formula, symmetry, system, theory, remark, result, experiment
titanite-type CaAlTaO5, -, -, GGA-PBEsol, -, E_f -3.09 eV per atom, -
Zr-Au-Be compound Zr2AuBe2, "P4/mbm, #127", -, r²SCAN, -, bulk modulus B0 138 GPa, -
yttrium aluminum oxide Y3AlO6, "Cmc21, #36", -, DD-RSH-CAM with spin-orbit coupling, -, calculated E_gap 7.51 eV, -
La3IrPt, R3, (10-10) surface, r²SCAN, -, specific surface energy 0.88 J m⁻², -
InGaBr4, P2/c, -, a search for surface states (r2SCAN+rVV10), may differ on a face or cut of like energy, calculated extent of unoccupied surface states into the band gap 0.00 eV; calculated in-gap extent of occupied surface states above the bulk VBM 0.00 eV; calculated part of the energy gap Eg taken up by surface states 0.00 eV, -
ZrWMoO8, P3m1, -, "the RPA on parting layers (on PBEsol's orbitals, with r2SCAN+D4's spacing and relaxation)", -, RPA interlayer binding energy 25.3 meV/Å², -
orthorhombic dysprosium orthoferrite (100) surface, -, -, r2SCAN+U, -, adsorption energy of atomic hydrogen on a surface anion -0.88 eV, -
GdCoSi, P4/nmm, -, r²SCAN, -, bulk modulus B0 93 GPa, -
magnesium phosphide MgP2, "P43212, #96", -, r²SCAN, -, E_f -0.48 eV per atom, -
marcasite-type ruthenium diarsenide, "Pnnm, #58", -, r²SCAN, -, bulk modulus B0 163 GPa, -
gallium hafnium nitride GaHf3N2, "P63/mmc, #194", (10-10)-oriented surface, the study of adsorption in HSE06+D4 (starting from r2SCAN's structures), -, HSE06+D4 adsorption energy of hydrogen -0.72 eV; HSE06+D4 adsorption energy of nitrogen -1.91 eV; HSE06-D4 adsorption energy of H relative to that of N 1.19 eV, -
Mg-Pt compound Mg3Pt5, "Cmmm, #65", (221)-oriented surface, r²SCAN, -, specific surface energy 1.52 J m⁻², -
Bi4O4Se3, "Amm2, #38", -, G0W0 with spin-orbit coupling, -, calculated E_gap 0.89 eV, -
lithium titanyl arsenate, "Pnma, #62", -, r2SCAN+rVV10, -, net magnetic moment μ 0.00 μB per atom, -
KNdPdO3, C2/m, -, r²SCAN, -, D_calc 5.99 g/cm3; energy relative to competing phases -12 meV atom⁻¹, -
NdBrF2, "R-3m, #166", -, r²SCAN, -, high-frequency dielectric constant ε∞ (r2SCAN) 3.22, -
diamond-cubic Ge, Fd-3m, Ti on Ge's site, "the study of a defect (r2SCAN, against HSE06's band edges)", -, defect formation energy at mid-gap under the most favorable growth conditions 2.95 eV, -
Sr-åkermanite (strontium magnesium disilicate), "P-421m, #113", -, HSE, -, calculated E_gap 6.32 eV, "optical gap 7.29 eV (powder, 10 K, host exciton peak in synchrotron VUV excitation spectrum)"
calcite-type AlBO3, R-3c, "gap: HSE06, wavelength: 193, thickness: 500", "r2SCAN with independent particles and HSE06's gap, at long wavelengths", -, long-wavelength refractive index (IPA) 1.71; static birefringence Δn (IPA) 0.067, -
L12 FePt3 (111) surface, -, -, r²SCAN, -, ΔE_H* (r2SCAN) -0.57 eV; ΔE_S* (r2SCAN) -1.76 eV; r2SCAN adsorption energy of H relative to that of S 1.20 eV, -
silver beryllium tin sulfide Ag2BeSnS4, "I-42m, #121", -, HSE, -, E_f -0.51 eV per atom, -
barium ruthenium oxide BaRu3O9, "P21/m, #11", -, r²SCAN, -, bulk modulus B0 113 GPa, -
magnesium mercury oxide MgHgO2, "R-3m, #166", -, a fit to the RPA's screening (on r2SCAN's bands), -, range-separation parameter μ 1.34 Å⁻¹, -
Al2GeTe, P-3m1, -, r2SCAN+rVV10, -, calculated E_gap 0.28 eV, -
Cs2TiS3, Cmcm, -, r2SCAN+rVV10, -, D_calc 3.70 g/cm3; energy relative to competing phases -78 meV atom⁻¹; cohesive energy 4.28 eV per atom, -
Mg8Cd8O15Te, P1, -, r2SCANh, -, calculated E_gap 2.05 eV, -
zirconium titanium carbide ZrTiC, "F-43m, #216", -, r²SCAN, -, E_f -0.70 eV per atom, -
LaNdTe3, Pnma, -, r2SCAN+rVV10, -, bulk modulus B0 53 GPa, -
La6GaSi2, P-62m, -, r2SCAN+rVV10, -, E_f -0.57 eV per atom, -
CdSb2O6, P-31m, (0001) surface, r²SCAN, may be polar, specific surface energy 1.74 J m⁻², -
Cd2ZnSe2S, "Cmc21, #36", -, G0W0 with spin-orbit coupling, -, calculated E_gap 2.19 eV, -
strontium rhodium boride Sr5Rh14B10, "Fmmm, #69", (012)-oriented surface, r²SCAN, -, specific surface energy 1.68 J m⁻², -